First-principles data

Calculations on B4BeNi3 (space group Pmm2) with r²SCAN yield a net moment of 0.00 μB/atom. With r²SCAN, we obtain for Ag2CdTh (space group Fm-3m) a computed band gap of 0.00 eV. Calculations on AgCaMg2 (space group Pnma) with r²SCAN, from the optical spectrum yield a plasma energy of the free electrons of 3.43 eV. With r²SCAN+rVV10, we obtain for C2KLiNi (space group Cm) a density of 2.18 g/cm³ and a cohesive energy of 4.47 eV/atom. With HSE06+D3, we obtain for BiSBr (space group Pnma) a computed least direct gap of 2.84 eV, a density of 6.87 g/cm³ and an energy above competing phases of -41 meV/atom. Experiment gives BiSBr (Pnma) a density of 6.83 g/cm³ (298 K, X-ray). Experiment gives BiSBr (Pnma) a smallest direct gap of 2.25 eV (nanostructure, optical absorption). With r²SCAN, we obtain for CN2Zn (space group Cmc21) a density of 3.34 g/cm³ and an energy above competing phases of 14 meV/atom. Calculations on CrCuS2 (space group R3m) with r²SCAN yield a density of 4.57 g/cm³, an energy above competing phases of 10 meV/atom and a cohesive energy of 4.09 eV/atom. Calculations on Mo3Ti4Zn (space group P4mm) with GGA-PBE yield a net moment of 0.00 μB/atom. With r²SCAN, from the Fermi surface, we obtain for Ac3Cu2Ge4 (space group C2/m) a mean plasma frequency of 2.61 eV. Calculations on BaNa2Zn (space group P4mm) with r²SCAN yield a density of 2.89 g/cm³, a cohesive energy of 1.42 eV/atom and a states at Fermi level of 0.392 per eV per atom. Calculations on SrPd2In2 (space group I4/mmm) (wavelength: 633, thickness: 10) with PBEsol, from the optical spectrum yield a plasma energy of the free electrons of 5.07 eV. Calculations on BrCl4Sc (space group C2/c) with r²SCAN+rVV10 yield a bulk modulus of 12 GPa. With r²SCAN+rVV10, we obtain for PdSBrCl (space group P-1) an energy of formation of -0.42 eV/atom. With r²SCAN+rVV10, we obtain for NSeZr (space group P-3m1) a volume of 17.1 Å³/atom. Calculations on BH2N (space group R3m) with r²SCAN+rVV10 yield a barrier to sliding of 1.78 meV/Å² and a barrier to sliding, at the harder gap if there are two of 1.78 meV/Å². Calculations on CsSn2 (space group P-3m1) with GGA-PBEsol yield a density of 5.07 g/cm³ and a states at Fermi level of 0.47 per eV per atom. With r²SCAN+rVV10, we obtain for Cd2P4SiSn (space group I-4) a density of 4.46 g/cm³, an energy above competing phases of 3 meV/atom and a cohesive energy of 3.36 eV/atom. Calculations on CaBeSi (space group P-6m2) with phonons alone in r²SCAN, at 300 K yield a mean free path of electrons at 300 K in r2SCAN of 7.4 nm. Calculations on La2CoGaO6 (space group R-3) with r²SCAN+U yield a bulk modulus of 195 GPa. Calculations on PtSeSn (space group Pca21) with r²SCAN yield a volume of 21.0 Å³/atom. With r²SCAN, we obtain for BiKPb (space group P-6m2) an energy of formation of -0.29 eV/atom. Calculations on Al2HgTe4 (space group P-42m) with r²SCAN+rVV10 yield a computed least direct gap of 1.23 eV. With r²SCAN+rVV10, we obtain for ErTe2Tl (space group R-3m) a volume of 33.6 Å³/atom. With r²SCAN+rVV10, we obtain for ZnC2H6 (space group Pnnm) an energy of formation of -0.05 eV/atom.